Q: What does DFT-r2SCAN give for Pb2SeTe2Zn (P3m1)?
A: The cell volume per atom is 31.3 Å³ per atom.

In experiments on HfGeO4 (I41/a), the volume is 10.34 Å³/atom (diffraction).
Task: estimate the DFT-PBE result for HfGeO4 (hafnium germanate) (P-421m).
Answer: cell volume per atom 11.2 Å³ per atom

Task: estimate the PET-OMAD-S (machine-learned potential) result for AsO6PbSb (P312) (+2.4% equibiaxial strain in (0001)).
Answer: cell volume per atom 14.2 Å³ per atom

Task: estimate the PBE+D3(BJ) result for TaReS2Se2 (P3m1).
Answer: cell volume per atom 19.1 Å³ per atom

Q: What does DFT-PBE give for La2Ni9Si6 (P6/mmm)?
A: The cell volume per atom is 15.2 Å³ per atom.

Q: What does PET-MAD-S 1.6 (machine-learned potential) give for PtZn2 (Fm-3m)?
A: The cell volume per atom is 17.4 Å³ per atom.

Measurements on unstrained AlCu (C2/m) find a volume of 14.03 Å³/atom (diffraction).
Task: estimate the DFT-PBE result for eta2-AlCu (+1.5% [001] uniaxial strain).
Answer: cell volume per atom 14.4 Å³ per atom

Q: What does DFT-PBE give for HfN3TiW (P3m1)?
A: The cell volume per atom is 10.5 Å³ per atom.